1. Y₂Ni₂Ga₃ (C2/m, no. 12), +1.5% shear strain between [010] and [001]: r²SCAN density of states within about 0.2 eV of the Fermi level 0.681 states/eV per atom, energy relative to the unstrained cell 0.901 meV/atom, shear stress 1.119 GPa
2. HfCr₂N (Cmmm, no. 65): BLYP density of states within about 0.2 eV of the Fermi level 0.975 states/eV per atom, mean Fermi velocity 2.125 10⁵ m/s
3. NiAl₃ (Pmmm, no. 47), -1.6% biaxial strain in the (001) plane: LDA density of states within about 0.2 eV of the Fermi level 0.371 states/eV per atom, mean Fermi velocity 8.035 10⁵ m/s, mean in-plane stress, positive in tension -1.991 GPa
4. I (I4/mmm, no. 139): LDA density of states within about 0.2 eV of the Fermi level 0.503 states/eV per atom, mean Fermi velocity 12.34 10⁵ m/s
5. Ni₈Ge (I4/mmm, no. 139): r²SCAN density of states within about 0.2 eV of the Fermi level 0.979 states/eV per atom, spin polarisation near the Fermi level -58.66 %, largest spin moment on one atom 0.563 μB
6. AlSe (Fm3̄m, no. 225): GGA-PBEsol density of states within about 0.2 eV of the Fermi level 0.451 states/eV per atom, mean Fermi velocity 8.613 10⁵ m/s
7. Ti3MoCo2 (P-3m1): r²SCAN density of states within about 0.2 eV of the Fermi level 0.484 states/eV per atom
8. Mo3Pt3Co2 (Pmm2), +1.5% shear strain between [001] and [100]: rMS-RPBEl density of states within about 0.2 eV of the Fermi level 0.797 states/eV per atom, spin polarisation near the Fermi level -15.13 %, largest spin moment on one atom 1.706 μB
9. VAg2 (Immm): HSE (remark: not the ground state; doubtful) density of states within about 0.2 eV of the Fermi level 0.387 states/eV per atom, mean Fermi velocity 4.353 10⁵ m/s
10. VReSe₃Te (Pm, no. 6): vdW-DF2 density of states within about 0.2 eV of the Fermi level 0.428 states/eV per atom
11. fcc Ir (Fm-3m): optB88-vdW density of states within about 0.2 eV of the Fermi level 0.981 states/eV per atom, mean Fermi velocity 7.550 10⁵ m/s
12. L10 NiPt (P4/mmm, no. 123), +3% shear strain between [001] and [100]: v2-sregTM density of states within about 0.2 eV of the Fermi level 1.060 states/eV per atom, mean Fermi velocity 3.919 10⁵ m/s, spin polarisation near the Fermi level -54.57 %, largest spin moment on one atom 0.795 μB; vs experiment: unstrained Ni0.5Pt0.5 (alloy, Fm-3m): ordered moment 0.28 μB (for Ni, magnetic diffuse neutron scattering)